- alpha-CaSiN2: revPBE unit-cell edge length a 5.205 Å, cell parameter along the b axis 10.357 Å, lattice parameter c 14.920 Å; vs experimental value: a = 5.123, b = 10.207, c = 14.823 Å (150 K, X-ray diffraction, on the paper's own axes)